Calculated properties

full-Heusler SnCo2Ti, Ni_Co center, 6.25% Ni doping; DFT (PBEsol); average DOS within approximately ±0.4 eV of the Fermi level: 0.622 states/eV per atom; net spin magnetisation per cell: 13.58 Bohr magnetons; maximum site-projected spin moment: 1.013 Bohr magnetons
α-tungsten diphosphide, (110) slab, 5.8 Å thin film; DFT (LDA); calculated band gap: 0.00 eV [expt.: bulk WP2 (Cmc21): band gap 0 eV (a metal, no gap)]
wurtzite zinc(II) sulfide (space group P6_3mc), (11-20) slab, 7.7 Å thin film; PBE+D3 (remark: doubtful: it includes the strain energy of another functional's geometry); surface energy per unit area: 0.69 J/m2
GaIn3P4 (space group P1), neutral V_In center (site 2 of 3), 32-atom host supercell; DFT (PBEsol) (remark: doubtful); net spin magnetisation per cell: 0.358 Bohr magnetons; maximum site-projected spin moment: 0.064 Bohr magnetons
ReHfSi (space group P-62m), (10-10) slab, 12.0 Å thin film; MACE-MPA-0 (machine-learned potential); surface energy per unit area: 2.78 J/m2
In2Si2O7 (space group C2/m), neutral O vacancy (site 1 of 3), 33-atom cell, from the pure elements; PBE+D3 (remark: doubtful: it includes the strain energy of another functional's geometry); formation enthalpy: 4.50 eV
Sn3GeSe4 (space group Cm), atomically thin sheet, 1-layer-thick film; rev-vdW-DF2 (remark: doubtful); CBM depth below vacuum: 3.81 eV
Ru3YB2 (space group P6/mmm); DFT (r2SCAN); average DOS within approximately ±0.4 eV of the Fermi level: 0.629 states/eV per atom
GaAlAsBi (space group R3m), (11-20) slab, 10.5 Å thin film; DFT (LDA); CBM depth below vacuum: 4.38 eV
TiCoCuAl (space group P4mm); DFT (PBE); average DOS within approximately ±0.2 eV of the Fermi level: 0.696 states/eV per atom; mean Fermi velocity ⟨vF⟩: 3.003 10⁵ m/s
wurtzite GaP (space group P63mc), (10-10) surface, 10.0 Å film; DFT (PBEsol); surface energy per unit area: 0.75 J/m2 [expt.: GaP (zinc-blende, F-43m): surface energy 1.9 J/m² ((110) face)]
HT-clinoenstatite magnesium metasilicate, (001) slab, 4.9 Å thin film; DFT (r2SCAN); CBM depth below vacuum: 1.94 eV
Mo2S2SeTe (space group Cm), atomically thin sheet, 2 ML; PBE+D3(BJ) (remark: doubtful); CBM depth below vacuum: 3.44 eV
MoTa2 (space group Fmmm); PET-MAD-S 1.6 (machine-learned potential) (remark: without LO-TO splitting); highest-frequency Γ mode without LO–TO splitting: 176 cm-1
ZrPI (space group P3m1), atomically thin sheet, 1-layer-thick film; AM05 (remark: doubtful); ionization energy: 6.27 eV
α-magnesium hydride (space group P4_2/mnm); PET-OMat-S (machine-learned potential); V/N: 10.2 Å^3/atom [expt.: volume 10.27 Å³/atom (diffraction)]